Benchmark for γ-Ir2Zn11

Volume
- calculated, revTPSS: 13.78 Å³/atom
- calculated, DFT (r2SCAN): 14.11 Å³/atom
- experiment: 14.53 Å³/atom (diffraction)

Lattice constant a
- calculated, DFT-PBEsol: 8.987 Å
- experiment: 9.107 Å (diffraction)